First-principles data

Boltzmann equation in PET-MAD, on a structure that the potential relaxed and DFT didn't run on CsGaOCl₂ [Pbcm], temperature: 300 finished: ratio of coherences' conductivity κ_C to total lattice thermal conductivity at 300 K (Boltzmann equation, machine-learned force field) = 16 %, relative contribution of four-phonon processes to the scattering of heat-carrying modes at 300 K, from the Boltzmann transport equation with a machine-learned potential = 17 %, Λ_50 at 300 K (phonon BTE, MLIP) = 5.0 nm
r2SCAN+rVV10 run on Li₂Te₂O₅ (lithium ditellurite) [P2₁/c] finished: cell volume per atom = 13.5 A^3/atom; vs measured: volume = 13.79 Å³/atom (diffraction)
r²SCAN run on Th₃Sb [I4̄] finished: charge-current spin polarization P_j (majority spin positive) = 0.0 %, minimum plasma energy ħω_p over all directions = 1.55 eV, ω_p (maximum over directions) = 1.67 eV, ρλ product = 33.8 10⁻¹⁶ Ω m², ρλ along the best axis = 32.1 10⁻¹⁶ Ω m², worst-axis ρλ product = 37.7 10⁻¹⁶ Ω m²
r²SCAN run on CsBrCl4 [P-1] finished: magnetic moment = 0.00 μB per atom
optB86b-vdW run on TlBiS₂ (thallium bismuth disulfide) [P6₃/mmc] finished: cell volume per atom = 26.9 A^3/atom; vs measured: TlBiS2 (R-3m): volume = 26.59 Å³/atom (295 K, diffraction)
HSE run on K₂(ClF₄)(HF₂) [C2/m] finished: magnetic moment = 0.00 μB per atom
r²SCAN run on NaScS₂ [I4₁/amd] finished: magnetic moment = 0.00 μB per atom
r²SCAN run on NbSiO₃(PO₄) [P2₁] finished: static dielectric constant κ = 7.4
r2SCAN+rVV10, without spin-orbit coupling run on CaHI [P4/nmm] finished: effective mass of electrons = 0.53 m0
r²SCAN run on normal spinel magnesium aluminium oxide finished: theoretical density = 3.58 g/cm3, signed distance to the hull of all other phases (positive above) = -41 meV per atom, atomisation energy per atom = 6.15 eV atom⁻¹; vs measured: density = 3.58 g/cm³ (293 K), cohesive energy = 6.101 eV per atom
r2SCAN, averaged at 300 K run on CsCuO [Cmcm] finished: direction-averaged hole mass = 0.995 m0
r2SCAN+U run on BaCoTi₂O₆ [Pmmm] finished: theoretical density = 5.14 g/cm3, signed distance to the hull of all other phases (positive above) = 138 meV per atom